Compound; Symmetry; Case; Functional; Remark; Result; observed
SrIn2P2; R-3m, no. 166; -; r2SCAN meta-GGA; -; directionally averaged hole effective mass (harmonic mean) 0.144 m₀; -
SmRh3B; Pm-3m, no. 221; -; DFT (PBEsol); -; "density of electronic states g(E) within roughly 0.4 eV on either side of the Fermi level 1.932 states/eV per atom; spin polarization near E_F 72.91 %; highest spin magnetic moment among all atomic sites 5.161 μ_B"; -
monoclinic hafnium molybdate; C2/c, no. 15; +1.5% axial strain in the [100] direction; PET-OMat-S (machine-learned potential); without LO-TO splitting; highest Γ-point phonon frequency 945 cm^-1; -
MnNi5Sn2N2; I4/mmm, no. 139; -; r2SCAN meta-GGA; -; net spin moment 0.29 Bohr magnetons per atom; -
Rh3Ag2Sb; P-3m1, no. 164; (0001) in-plane biaxial strain of +2.4%; rMS-RPBEl; -; density of electronic states g(E) within roughly 0.2 eV on either side of the Fermi level 0.947 states/eV per atom; -
Na2MgSiTe4; I-4, no. 82; -; DFT (PBEsol); -; V/N 32.9 Å^3/atom; -
BeMgZn2Te4; P-42m, no. 111; -; DFT (PBEsol); -; effective mass of electrons 0.15 m₀; -
Ba3La; Pm-3m, no. 221; -; r2SCAN meta-GGA; -; V/N 55.2 Å^3/atom; -
chalcopyrite CuInSe2; I-42d; -; B1WC; -; V/N 24.0 Å^3/atom; volume = 24.24 Å³/atom (diffraction)
Cd2HgS2Te; Imm2, no. 44; (010) in-plane biaxial strain of +1.5%; HSE06 hybrid DFT; -; calculated band gap E_g 0.90 eV; -
CsRbS; P4_2/mmc, no. 131; -; PBEsol+D3; -; effective mass of electrons 0.35 m₀; -
CsTe; Pbam, no. 55; -; r2SCAN meta-GGA; -; "Voigt–Reuss–Hill shear modulus 8.10 GPa; modulus of elasticity (Hill average) 20.05 GPa; ν_H 0.238; speed of sound (longitudinal, polycrystalline) 2.240 km/s; transverse elastic wave velocity in the polycrystal 1.313 km/s"; -